Calculated properties

Within r²SCAN, the cesium zirconium oxide Cs2Zr2O5 (P-6m2, #187) is found to have a calculated energy gap of 3.0 eV. the vanadium oxide VO (Cmcm, #63) was studied in HSE, where its calculated energy gap equals 3.4 eV. CsSr2Sb (Fm-3m) was studied in r2SCAN+rVV10, where its calculated energy gap equals 0.0 eV. Within HSE, K3SbS4 (Cmc2_1, #36) is found to have a calculated energy gap of 3.4 eV. Within r²SCAN, CsSn6 intermetallic (Fm-3, #202) is found to have a calculated energy gap of 1.3 eV. Within HSE, the cesium calcium arsenide CsCaAs (P4/nmm, #129) is found to have a calculated energy gap of 2.2 eV. CaCuBi (P63/mmc) was studied in r²SCAN, where its calculated energy gap equals 0.0 eV. Within HSE, the lithium indium chloride LiInCl2 (I4/mcm, #140) is found to have a calculated energy gap of 0.8 eV. Within GGA-PBE, KNO3 (P3_1, #144) is found to have a calculated energy gap of 3.4 eV. Within GGA-PBEsol, Ca3HgTl intermetallic (I4mm, #107) is found to have a calculated energy gap of 0.0 eV. the cesium rubidium gold iodide CsRb3AuI3 (Pm-3m, #221) was studied in HSE, where its calculated energy gap equals 4.0 eV. Within HSE06+D3, LaHfO2N (P2_12_12_1, #19) is found to have a calculated energy gap of 3.8 eV. Measurements on LaHfO2N (Pnma) find a band gap of 3.35 eV. Within r2SCAN+U+rVV10, Ca2Mn2AsCl5 (R-3m, #166) is found to have a calculated energy gap of 1.3 eV. K2C2O5 (C2, #5) was studied in an optimally tuned hybrid, where its calculated energy gap equals 9.7 eV. LiFeF6 (R-3) was studied in GGA-PBE, where its calculated energy gap equals 1.7 eV. the scandium tungsten oxide Sc3WO6 (Ia-3, #206) was studied in r²SCAN, where its calculated energy gap equals 1.1 eV.